Simulation summary

Crystal & Space group & System & Method & Remark & Result & observed \\
\hline
fcc Ti (001) & - & 10.1 Å slab & DFT-r2SCAN & - & electron work function 3.97 eV & Ti (P63/mmc): work function = 4.1 eV (polycrystal, preferred literature value) \\
monoclinic IrPtPd$_{2}$Si$_{4}$ & Pm & - & DFT-PBEsol & - & DOS near E$_{F}$ (about ±0.4 eV) 0.232 states/eV per atom; Hill shear modulus 83.27 GPa; polycrystalline Young's modulus (Hill) 218.5 GPa; ν (Hill average) 0.312 & - \\
rhombohedral PbSnSTe (11$\bar{2}$0) & R3m & 4.4 Å slab & DFT-PBE & - & electron affinity χ 3.43 eV & - \\
Pb2SSe & R-3m & neutral Pb vacancy, 28-atom cell & DFT-PBEsol & - & calculated width of the largest electronic gap close to E$_{F}$ 0.517 eV; calculated HOMO-LUMO gap 0.000 eV & undoped PbS0.5Se0.5 (alloy, Fm-3m): band gap = 0.33 eV (300 K) \\
hexagonal ZrN & P6$_{3}$/mmc & - & DFT-PBEsol & - & DOS near E$_{F}$ (about ±0.4 eV) 0.280 states/eV per atom; Hill shear modulus 160.3 GPa; polycrystalline Young's modulus (Hill) 400.1 GPa; elastic stiffness constant C$_{11}$ 505.7 GPa; elastic stiffness constant C$_{12}$ 149.1 GPa; elastic stiffness constant C$_{13}$ 132.3 GPa & ZrN (cubic rocksalt, Fm-3m): shear modulus = 157 GPa; ZrN (fcc, Fm-3m): Young's modulus = 510 GPa \\
rhombohedral Ga$_{5}$P$_{2}$As$_{3}$ & R3m & $\mathrm{N_{P}}$ defect (site 2 of 2), 1/8 substitution & B3LYP & - & calculated width of the largest electronic gap close to E$_{F}$ 0.900 eV; calculated HOMO-LUMO gap 0.900 eV & undoped GaAs0.6P0.4 (alloy, F-43m): band gap = 1.91 eV (300 K) \\
InGaSe2 & P3m1 & sheet, 1 layer & DFT-r2SCAN & doubtful & ionization energy 6.12 eV & - \\
CdF$_{2}$ & - & nanosheet & PBE+D3(BJ) & - & ionization energy 8.92 eV & - \\
Hg2P3Cl & C2/c & (001) surface, 15.0 Å film & DFT-PBE & doubtful: it includes the strain energy of another functional's geometry & surface formation energy 0.63 J m⁻² & - \\
Nb4AsP3 & C2 & Si substituting for P (site 1 of 2), 16.7% Si & DFT-r2SCAN & - & unit-cell edge length a 4.783 Å; cell parameter along the b axis 11.50 Å; unit-cell parameter c 4.783 Å; average distance from the impurity site to the 6 nearest atoms 2.604 Å; ΔV$_{atom}$/V$_{atom}$ 0.726 % & - \\
rhombohedral Hf$_{2}$Zr$_{2}$C$_{3}$N & R$\bar{3}$m & $\mathrm{Vac_{C}}^{×}$ defect (next to 3 Hf and 3 Zr), supercell of 32 atoms & DFT-r2SCAN & - & average outward movement of the atoms coordinating the defect site 0.066 Å; maximum atomic displacement in the host lattice 0.080 Å & - \\
Au & - & (111) surface slab, about 12 Å thick, with iron in place of the outermost gold & DFT-PBEsol & - & electron work function 4.47 eV & - \\